LiMgIrSn (space group F-43m) by PET-OMAD-S (machine-learned potential) → cell volume per atom 16.0 Å3/atom
Ca2Os2Ge2C (space group C2/m) by PET-OMAD-S (machine-learned potential) → cell volume per atom 17.7 Å3/atom
HfSn3SSe7 (space group P3m1), biaxially strained by +1.2% in the (0001) plane by rVV10 → cell volume per atom 26.7 Å3/atom
InP2O4Br (space group P4/mmm) by DFT-PBEsol → cell volume per atom 12.7 Å3/atom
33R-SiC (space group R3m), biaxially strained by +3% in the (0001) plane by DFT-PBEsol → cell volume per atom 10.9 Å3/atom [measured: unstrained SiC (P3m1): volume = 10.34 Å³/atom (diffraction)]
Y2SiGe3 (space group C2221) by BEEF-vdW → cell volume per atom 21.5 Å3/atom
Ga2SbSe (space group C2/m) by SG4 → cell volume per atom 21.3 Å3/atom
MoCuZn (space group P4mm) by HISS+SOC → cell volume per atom 13.6 Å3/atom
TiSi4C5 (space group I-4), +2.4% biaxial strain in the (001) plane by MS0 → cell volume per atom 11.2 Å3/atom
ScGe (space group Cmcm), -0.8% biaxial strain in the (001) plane by DFT-PBEsol → cell volume per atom 18.4 Å3/atom
C3H12GaN (space group R3m) by PET-MAD-S 1.6+D3(BJ) (machine-learned potential) → cell volume per atom 9.6 Å3/atom [measured: volume = 9.78 Å³/atom (150 K, diffraction)]
Cu2CdSiS4 (space group I-42m) by DFT (LDA) → cell volume per atom 18.1 Å3/atom [measured: Cu2CdSiS4 (Pmn21): volume = 19.24 Å³/atom (diffraction)]
Ta2Pt2In (space group I4/mmm) by DFT-HSE06 → cell volume per atom 17.8 Å3/atom
Hg4SeS2Te (space group Pm) by DFT-PBEsol → cell volume per atom 28.4 Å3/atom
Zn3SSe2 (space group I-4m2), biaxially strained by +0.8% in the (001) plane by PET-MAD-S 1.6+D3(BJ) (machine-learned potential) → cell volume per atom 21.4 Å3/atom
PdNiAuIn (space group Pmmm), biaxially strained by -1% in the (001) plane by HSE03 → cell volume per atom 15.5 Å3/atom
AlGaPN (space group I-4m2) by DFT-PBEsol → cell volume per atom 12.9 Å3/atom
Mo5Ru3 (space group Cmmm) by DFT-r2SCAN → cell volume per atom 15.0 Å3/atom
Hf3ZrTa4N4 (space group I4mm) by PET-OMat-S (machine-learned potential) → cell volume per atom 14.3 Å3/atom
Li3NbO4 (space group I4/mmm) by DFT-HSE06 → cell volume per atom 8.9 Å3/atom [measured: Li3NbO4 (C2/m): volume = 9.48 Å³/atom (300 K, diffraction)]
chalcopyrite ZnGeSb2 (space group I-42d) by PBE0 → cell volume per atom 28.6 Å3/atom
PdNiIn2 (space group P4/mmm) by DFT-PBEsol → cell volume per atom 16.0 Å3/atom
SrSnO3 (space group C2/m) by DFT-r2SCAN → cell volume per atom 14.9 Å3/atom [measured: SrSnO3 (Pnma): volume = 13.07 Å³/atom (diffraction)]
half-Heusler ScPtSb by LAK → cell volume per atom 22.0 Å3/atom
SnHgSe2 (space group P63mc) by r2SCAN+rVV10 → cell volume per atom 29.2 Å3/atom
TiIrAs (space group P-62m) by DFT-HSE06 → cell volume per atom 15.0 Å3/atom
ScZrNi2 (space group Fm-3m) by SevenNet-l3i5 (machine-learned potential) → cell volume per atom 16.4 Å3/atom
HfSnPtS6 (space group P3m1) by r2SCAN+D3(BJ) → cell volume per atom 21.3 Å3/atom
In3Te2S2 (space group C2/m) by DFT-HSE06 → cell volume per atom 26.6 Å3/atom
MgCaNi2P2 (space group P-3m1) by HSEsol → cell volume per atom 14.8 Å3/atom
Mn2IrSn (space group F-43m) by DFT-HSE06 (remark: not the ground state) → cell volume per atom 16.5 Å3/atom
ZrAuZn2 (space group Fm-3m) by MACE-MPA-0 (machine-learned potential) → cell volume per atom 16.9 Å3/atom